Computed values

1. MgSn₂Sb₂ (Cmc2₁): r2SCAN+rVV10 volume 28.5 Å³ per atom
2. Ti₄Hg₂C₂N (P-3m1): DFT (r2SCAN) volume 13.2 Å³ per atom
3. KZr₄O₃ (R-3m): DFT (r2SCAN) volume 16.3 Å³ per atom
4. CsY₆Si₈ (Immm): DFT (r2SCAN) volume 24.4 Å³ per atom
5. orthorhombic copper germanide: OFR2 volume 12.2 Å³ per atom
6. Pr₂Pt₆Ga (P6₃/mmc): DFT (r2SCAN) volume 19.9 Å³ per atom
7. calcium fluoride (CaF₂) (P4₂/mnm): hybrid DFT (HSE06) volume 16.0 Å³ per atom [experimental value: CaF2 (Fm-3m): volume 13.59 Å³/atom (diffraction)]
8. Ta₂InC (R-3m): DFT (r2SCAN) volume 16.0 Å³ per atom
9. AlGeTaO₆ (P4₂nm): DFT (r2SCAN) volume 10.0 Å³ per atom
10. vulcanite CuTe (Pmmn): r2SCAN+D4 volume 22.8 Å³ per atom [experimental value: volume 21.37 Å³/atom (diffraction)]
11. KLa₄In₂N₃ (R-3m): DFT-PBEsol volume 24.1 Å³ per atom
12. CdNiPd3O8 (R-3m): r2SCAN+U volume 12.5 Å³ per atom